Simulation summary

Formula; Symmetry; Case; expt.; Theory; Mean atomic volume [Å^3/atom]
CeCrB4 (cerium chromium boride); Pbam, No. 55; -; -; DFT (r2SCAN); 10.3
intermetallic Th2Cu2Pb; P4/mbm, No. 127; -; -; DFT (r2SCAN); 23.4
Hf3MoN4; Pm-3m; -; -; DFT (r2SCAN); 11.3
Ga3AgAs2Se2; Fmm2, No. 42; -; -; DFT (r2SCAN); 23.9
brucite (MgO2H2); -; -; volume = 8.20 Å³/atom (diffraction); r²SCAN+rVV10; 7.8
HgMoO4; C2/c; -; volume = 13.58 Å³/atom (diffraction); r²SCAN+U; 13.8
Hf2NiSi2; C2/m; -; -; DFT (r2SCAN); 15.5
SnBaTeO6; P312, No. 149; -; -; DFT (r2SCAN); 15.9
rock-salt HoSe; -; -; volume = 22.91 Å³/atom (diffraction); r²SCAN+rVV10; 23.0
rock-salt AlSb; -; -; AlSb (F-43m): volume = 28.86 Å³/atom (diffraction); r²SCAN+rVV10; 23.3
intermetallic Tm5In2Bi2; Cmce, No. 64; -; -; DFT (r2SCAN); 28.0
anatase TiO2; I41/amd, No. 141; -; volume = 11.37 Å³/atom (298 K, diffraction); DFT (r2SCAN); 11.4
HfNb2C2 (hafnium niobium carbide); R-3m, No. 166; -; -; DFT (r2SCAN); 13.5
Er3Ag2Ga9; Immm; -; -; DFT (r2SCAN); 18.5
Sc2Cr3Si4 (scandium chromium silicide); P41212, No. 92; -; -; DFT (r2SCAN); 14.5
La15Ni8O32 (lanthanum nickel oxide); Cm, No. 8; -; -; DFT (r2SCAN); 13.4
AgGaSnSe4 (silver gallium tin selenide); I-4, No. 82; -; -; DFT (r2SCAN); 27.5
AlAg2BSe4; I-4, No. 82; -; -; DFT (r2SCAN); 21.9
Ruddlesden–Popper V2Sr3O7; -; spin-paired calculation; -; r²SCAN+U; 12.3
Ga-jadeite (GaNaSi2O6); -; -; volume = 10.40 Å³/atom (110 K, diffraction); DFT (r2SCAN); 10.4
Fe2Si (iron silicide); P-3m1, No. 164; -; -; DFT (r2SCAN); 10.5
CuMgInTe3 (copper magnesium indium telluride); Cm, No. 8; -; -; DFT (r2SCAN); 31.5
Hg3Ga2Se6 (mercury gallium selenide); R3, No. 146; -; -; r²SCAN+rVV10; 27.1
NaGaTe2 (sodium gallium telluride); I-42d, No. 122; -; -; r²SCAN+rVV10; 32.9
KReO4 (potassium rhenium oxide); P21/c, No. 14; -; KReO4 (I41): volume = 16.84 Å³/atom (diffraction); r²SCAN+rVV10; 17.3
Bi2Po3; R-3m, No. 166; -; -; r²SCAN+rVV10; 36.8
Ba2Sb2O7; Imma, No. 74; -; -; DFT (r2SCAN); 14.9
intermetallic CaIn3; Pm-3m, No. 221; spin-paired calculation; -; DFT (r2SCAN); 25.6
CaZrP2 (calcium zirconium phosphide); R-3m, No. 166; -; -; DFT (r2SCAN); 21.3
YRuO3; Pnma; -; -; DFT (r2SCAN); 11.4
intermetallic YAg4Al2; I4/mmm, No. 139; -; -; DFT (r2SCAN); 18.3
Nb4GaTe4Se4; R3m, No. 160; -; -; r²SCAN+rVV10; 25.4